Q: What does LDA give for CdMgTe2 (P3m1, trigonal)?
A: The calculated widest gap near the Fermi level is 1.213 eV and the calculated gap between filled and empty levels is 1.213 eV.

Task: estimate the HSE06 result for neutral In on the Sc site (site 1 of 2) in Al3In3Sc2N8 (Cmm2, orthorhombic) (periodic cell with 32 atoms).
Answer: calculated widest gap near the Fermi level 2.499 eV and calculated gap between filled and empty levels 2.499 eV

Task: estimate the optB88-vdW result for neutral Bi on the Ge site in GeBi2Te4 (R-3m, rhombohedral) (periodic cell with 28 atoms).
Answer: calculated widest gap near the Fermi level 0.495 eV and calculated gap between filled and empty levels 0.000 eV
In the lab, undoped GeBi2Te4 (R-3m) shows a band gap of 0.23 eV.

Task: estimate the HSE06 result for GeSi11 (P3m1, trigonal).
Answer: calculated widest gap near the Fermi level 0.933 eV and calculated gap between filled and empty levels 0.933 eV

Q: What does r²SCAN give for rock salt LiBr (Fm-3m, cubic)?
A: The calculated widest gap near the Fermi level is 5.874 eV and the calculated gap between filled and empty levels is 5.874 eV.
As measured, LiBr (Fm-3m) has a band gap of 7.6 eV (rock salt, mostly low-temperature values).

Task: estimate the HSE06 result for FeTeS (Pmn2_1, orthorhombic).
Answer: calculated widest gap near the Fermi level 1.354 eV and calculated gap between filled and empty levels 1.354 eV

Task: estimate the PBE0 result for neutral interstitial N in AlGaScN3 (P3m1, trigonal) (periodic cell with 36 atoms) (remark: doubtful).
Answer: calculated widest gap near the Fermi level 2.763 eV

Task: estimate the AM05 result for a neutral Pb vacancy in Pb2ZrTiO6 (P4mm) (30-atom cell).
Answer: calculated widest gap near the Fermi level 1.773 eV and calculated gap between filled and empty levels 0.662 eV

Task: estimate the PBEsol result for P substituting for O (1-fold site) in Pb2CuTeO6 (I4/m) (1 in 30).
Answer: calculated widest gap near the Fermi level 0.333 eV and calculated gap between filled and empty levels 0.000 eV

Task: estimate the PBE result for a Ga atom occupying a Ti lattice site in SnTiO4 (F-43m, cubic) (substituted fraction x = 1/4).
Answer: calculated widest gap near the Fermi level 3.455 eV and calculated gap between filled and empty levels 0.000 eV

Q: What does PBEsol give for Al substituting for Sn in SnSi5C6 (P3m1) (1 in 4)?
A: The calculated widest gap near the Fermi level is 0.866 eV and the calculated gap between filled and empty levels is 0.000 eV.

Task: estimate the HSE06@PBE result for Ge2STe (Pm, monoclinic) (remark: doubtful: the k-points may have missed a band edge, or a crossing of bands).
Answer: calculated widest gap near the Fermi level 0.214 eV and calculated gap between filled and empty levels 0.214 eV

Task: estimate the r²SCAN result for a Mg atom occupying a Si lattice site (next to 1 Ge and 3 Si) in GeSi3 (P3m1, trigonal) (substituted fraction x = 1/27).
Answer: calculated widest gap near the Fermi level 0.442 eV and calculated gap between filled and empty levels 0.000 eV

Q: What does r²SCAN give for a neutral Te vacancy (site 4 of 5) in Zn3Hg3SeTe5 (P3m1, trigonal) (periodic cell with 36 atoms)?
A: The calculated widest gap near the Fermi level is 0.290 eV and the calculated gap between filled and empty levels is 0.290 eV.

Task: estimate the PBE result for a neutral Li vacancy in Ag2NaLiO2 (C2/c, monoclinic) (periodic cell with 24 atoms).
Answer: calculated widest gap near the Fermi level 1.252 eV and calculated gap between filled and empty levels 0.000 eV

Q: What does LDA give for Sn substituting for Al in GaAlPAs (R3m) (1 in 7)?
A: The calculated widest gap near the Fermi level is 1.030 eV and the calculated gap between filled and empty levels is 0.000 eV.

Task: estimate the HSE06+D3(BJ) result for AlN (F-43m, cubic).
Answer: calculated widest gap near the Fermi level 4.552 eV and calculated gap between filled and empty levels 4.552 eV
In the lab, AlN (F-43m) shows a band gap of 5.34 eV (zincblende).

Q: What does PBEsol give for Au substituting for Cd in CdS (R3m) (under -0.75% of biaxial strain in the (111) plane, 1 in 16)?
A: The calculated widest gap near the Fermi level is 0.649 eV and the calculated gap between filled and empty levels is 0.000 eV.
Experiment gives undoped CdS (phase not stated) a band gap of 2.43 eV (298 K, direct, bulk value).

Q: What does PBEsol give for Ti2ZrHfO8 (Cm, monoclinic)?
A: The calculated widest gap near the Fermi level is 2.761 eV and the calculated gap between filled and empty levels is 2.761 eV.

Task: estimate the PBE result for a neutral In vacancy in GaInAg2S4 (I-4, tetragonal) (periodic cell with 32 atoms).
Answer: calculated widest gap near the Fermi level 0.804 eV and calculated gap between filled and empty levels 0.000 eV

Task: estimate the PBE result for a neutral Ge vacancy in Ge3Si3N8 (P-6, hexagonal) (periodic cell with 28 atoms).
Answer: calculated widest gap near the Fermi level 2.511 eV and calculated gap between filled and empty levels 0.000 eV

Task: estimate the PBE result for neutral interstitial H in HfGeO4 (Cmmm, orthorhombic) (periodic cell with 24 atoms).
Answer: calculated widest gap near the Fermi level 2.073 eV and calculated gap between filled and empty levels 0.000 eV

Q: What does PBE+D3(BJ) give for neutral Se on the W site in 2H-WSe2 (P6_3/mmc, hexagonal) (24-atom simulation cell, +1% equibiaxial strain parallel to (0001))?
A: The calculated widest gap near the Fermi level is 0.340 eV and the calculated gap between filled and empty levels is 0.000 eV.
In the lab, undoped WSe2 (2H, P63/mmc) shows a band gap of 1.3 eV (time-resolved ARPES).

Q: What does HSE06+D3(BJ) give for GaInSe2 (P3m1, trigonal)?
A: The calculated widest gap near the Fermi level is 1.132 eV and the calculated gap between filled and empty levels is 1.132 eV.

Task: estimate the mBJ result for Cs2HgO2 (I4/mmm) (under -2% of biaxial strain in the (001) plane).
Answer: calculated widest gap near the Fermi level 3.416 eV and calculated gap between filled and empty levels 3.416 eV

Q: What does PBE give for neutral interstitial O in alpha-quartz GeO2 (P3_221, trigonal) (periodic cell with 27 atoms)?
A: The calculated widest gap near the Fermi level is 2.307 eV and the calculated gap between filled and empty levels is 2.307 eV.
Experimentally, undoped GeO2 (hexagonal, quartz type, P3121) has a band gap of 6.6 eV.

Task: estimate the LDA result for a neutral O vacancy (3-fold site) in ferroelectric orthorhombic ZrO2 (periodic cell with 24 atoms).
Answer: calculated widest gap near the Fermi level 2.666 eV and calculated gap between filled and empty levels 0.779 eV
In the lab, undoped ZrO2 (phase not stated) shows a band gap of 5.8 eV.

Q: What does PBEsol give for a neutral P vacancy in AlP (Pa-3, cubic) (periodic cell with 32 atoms)?
A: The calculated widest gap near the Fermi level is 0.630 eV and the calculated gap between filled and empty levels is 0.000 eV.
As measured, undoped AlP (F-43m) has a band gap of 2.45 eV (300 K, indirect).

Q: What does PBEsol give for a neutral P vacancy in KNiPS4 (P42/mnm) (28-atom cell) (remark: doubtful)?
A: The calculated widest gap near the Fermi level is 0.365 eV.

Task: estimate the HSE06 result for a W atom occupying a Ti lattice site (site 2 of 2) in VTi2HfO8 (Pm, monoclinic) (substituted fraction x = 1/4).
Answer: calculated widest gap near the Fermi level 2.146 eV, calculated gap between filled and empty levels 0.258 eV and largest spin moment on one atom 1.392 μB

Task: estimate the B3LYP result for SnGe2Si3N8 (Pm, monoclinic).
Answer: calculated widest gap near the Fermi level 4.287 eV and calculated gap between filled and empty levels 4.287 eV

Task: estimate the r²SCAN result for AlSc2YN4 (C2/m, monoclinic) (+1% (100) biaxial strain ({0001} of the parent hexagonal lattice)).
Answer: calculated widest gap near the Fermi level 0.865 eV and calculated gap between filled and empty levels 0.865 eV